Computed values

Crystal; Symmetry; Theory; Remark; Result; experiment
C15 MgCu₂; -; optB86b-vdW; -; "elastic tensor component C33 135 GPa; elastic tensor component C44 46.3 GPa; elastic tensor component C66 46.3 GPa"; C44 = 42.3 GPa
alpha-germanium(II) telluride; R3m, rhombohedral; vdW-DF2; -; "elastic tensor component C33 18.5 GPa; elastic tensor component C44 10.1 GPa; elastic tensor component C66 20.2 GPa"; -
B2 YMg; Pm-3m; vdW-DF-cx; -; elastic tensor component C33 51.3 GPa; -
body-centered cubic metallic lithium; -; SCAN; -; "elastic tensor component C33 13.9 GPa; elastic tensor component C44 11.1 GPa; elastic tensor component C66 11.1 GPa"; C44 = 10.8 GPa (bcc, single crystal, 78 K, adiabatic)
lithium fluoride (LiF); -; SCAN; -; "elastic tensor component C33 143 GPa; elastic tensor component C44 68.1 GPa; elastic tensor component C66 68.1 GPa"; C44 = 63.64 GPa (NaCl type, single crystal, 298 K)
gray arsenic; R3̄m, rhombohedral; r2SCAN; it relaxed far from the starting structure; "elastic tensor component C33 7.5 GPa; elastic tensor component C44 1.5 GPa"; C33 = 58.7 GPa (single crystal, ultrasonic pulse echo), C44 = 22.6 GPa (α-As)